With SevenNet-0 (machine-learned potential), we obtain for lanthanum pyrosilicate (La2Si2O7) (P2_1, No. 4) a volume of 11.7 Å³ per atom. In the lab, La2Si2O7 (P-1) shows a volume of 13.17 Å³/atom (diffraction).
With PET-OMat-S+D3(BJ) (machine-learned potential), we obtain for C14H14N4O6 (P-1) (at 6 GPa) a volume of 7.4 Å³ per atom. As measured, C14H14N4O6 (P-1) at ambient pressure has a volume of 9.09 Å³/atom (100 K, diffraction).
With HSE03, we obtain for θ-TaN (P-6m2) (-3.6% biaxial strain in the (10-10) plane) a volume of 10.1 Å³ per atom. As measured, unstrained TaN (P-6m2) has a volume of 10.78 Å³/atom (diffraction).
Calculations on Na2SnMoN4 (I-4) with r2SCAN-L yield a volume of 15.4 Å³ per atom.
Calculations on V4Ru4Zn3Cu (I4mm, No. 107) with r2SCAN yield a volume of 13.3 Å³ per atom.
With PET-MAD-S 1.6 (machine-learned potential), we obtain for Al3Se2S (Immm, No. 71) a volume of 18.7 Å³ per atom.
Calculations on TiMnTe4 (P-3m1, No. 164) (+1.5% isotropic strain within the (0001) plane) with rev-vdW-DF2 yield a volume of 26.1 Å³ per atom.
With PET-OMat-S (machine-learned potential), we obtain for Hg4SSeTe2 (C2/m, No. 12) a volume of 26.2 Å³ per atom.
Calculations on NbRhNi2 (P4/mmm) with PET-OMat-S (machine-learned potential) yield a volume of 13.3 Å³ per atom.
Calculations on Co2Pt (P-3m1, No. 164) with PBEsol yield a volume of 12.3 Å³ per atom.
With PBEsol, we obtain for Cs3K2AgSb2 (R-3m, No. 166) (-2.4% isotropic strain within the (10-10) plane) a volume of 38.8 Å³ per atom.
Calculations on NaAlSe2 (I4/mcm, No. 140) with PBEsol+D3(BJ) yield a volume of 21.4 Å³ per atom. When NaAlSe2 (C2/c) is measured, the volume is 24.88 Å³/atom (diffraction).
With r2SCAN, we obtain for BaAgCl6 (C2/m, No. 12) a volume of 26.1 Å³ per atom.
With PBEsol, we obtain for LaInGeN2O2 (P3m1) a volume of 16.0 Å³ per atom.
With LDA, we obtain for α-mercury(II) sulfide a volume of 22.0 Å³ per atom. Experiment gives it a volume of 23.55 Å³/atom (diffraction).
Calculations on Sc3Co2Zn (P4/mmm, No. 123) (ISPIN = 1) with HSE06 yield a volume of 16.2 Å³ per atom.
Calculations on BiSbSe3 (P2_1/m, No. 11) with MACE-MPA-0 (machine-learned potential) yield a volume of 31.6 Å³ per atom.
Calculations on W5Ni (Cmmm, No. 65) with HSE06 yield a volume of 15.0 Å³ per atom.
With PBEsol, we obtain for RhAl3 (P63/mmc) a volume of 15.2 Å³ per atom.
With r2SCAN, we obtain for Au2InGaTe4 (I-42m, No. 121) a volume of 31.7 Å³ per atom.
Calculations on Rh3CuAl2 (P3m1, No. 156) with MACE-MPA-0 (machine-learned potential) yield a volume of 13.9 Å³ per atom.
With r2SCAN, we obtain for ZrScGa4 (P6/mmm, No. 191) a volume of 17.4 Å³ per atom.
Calculations on La2Ni4CuSi3 (P-4m2, No. 115) (-0.5% isotropic strain within the (110) plane) with PBEsol yield a volume of 15.7 Å³ per atom.
With SG4, we obtain for CdZn4SeTe4 (Imm2, No. 44) a volume of 27.9 Å³ per atom.